Simulation summary

crystal & space group & system & method & remark & calculated band gap [eV] & experiment \\
\hline
HgTe & P3₂21 & - & HSE06@PBE & - & 1.20 & HgTe (phase not stated): band gap 0.0 eV (zero-gap material) \\
CdIn2Se4 & P-42m & - & DFT (PBE) & - & 0.86 & band gap 1.61 eV (α, 83 K, indirect, photoconductivity) \\
InSe & R3m & sheet, 1 layer & r2SCAN+rVV10 & - & 2.09 & InSe (layered, R3m): optical gap 1.73 eV (few layers, 3 layers, 8 K, photoluminescence) \\
Ni₂CuI₆ & C2/m & 2D slab, 1-layer-thick film & HSEsol & not the ground state & 0.00 & - \\